Calculations on the sodium tantalum niobium oxide Na2TaNbO6 [No. 146] with GGA-PBEsol yield a volume per atom of 11.9 Å3/atom.
With GGA-PBEsol, we obtain for MnSbTe [No. 14] a volume per atom of 20.9 Å3/atom.
Calculations on Nb4AlC2As [No. 187] with GGA-PBEsol yield a volume per atom of 14.2 Å3/atom.
With MACE-MPA-0 (machine-learned potential), we obtain for the Ag-Pt-Cu-Al compound AgPt3Cu2Al10 [No. 38] a volume per atom of 15.1 Å3/atom.
Calculations on ZnCd2Hg2Se2Te3 [No. 8] with HSE yield a volume per atom of 31.5 Å3/atom.
With PET-OMat-S (machine-learned potential), we obtain for CuAg3Hg2Si2S8 [P1] a volume per atom of 22.1 Å3/atom.
With r²SCAN, we obtain for the hafnium nickel aluminum antimonide Hf2Ni2AlSb [No. 122] a volume per atom of 17.9 Å3/atom.
With r2SCAN+SOC, we obtain for the V-Ir-Zn compound V2Ir3Zn [No. 123] a volume per atom of 13.7 Å3/atom.
Calculations on the vanadium oxide VO2 [No. 61] with GGA-PBEsol yield a volume per atom of 10.0 Å3/atom. Measurements on VO2 (P21/c) find a volume of 9.79 Å³/atom (diffraction).
Calculations on the rubidium calcium vanadium chloride RbCaVCl6 [No. 149] with PET-OMat-S (machine-learned potential) yield a volume per atom of 32.1 Å3/atom.
With r²SCAN, we obtain for CeOs2Si2 [I4/mmm] a volume per atom of 17.1 Å3/atom.
Calculations on the Sr-Al-In compound Sr4Al3In [No. 6] with r²SCAN yield a volume per atom of 38.2 Å3/atom.
Calculations on BaPtGaSnGe [No. 39] with HSE yield a volume per atom of 23.4 Å3/atom.
With r2SCAN+SOC, we obtain for the Pd-Zn compound Pd5Zn [No. 12] a volume per atom of 14.7 Å3/atom.
With r2SCAN+D3(BJ), we obtain for triclinic NbS3 a volume per atom of 19.0 Å3/atom.
Calculations on the mercury zinc sulfide HgZn2S3 [No. 160] with GGA-PBEsol yield a volume per atom of 21.1 Å3/atom.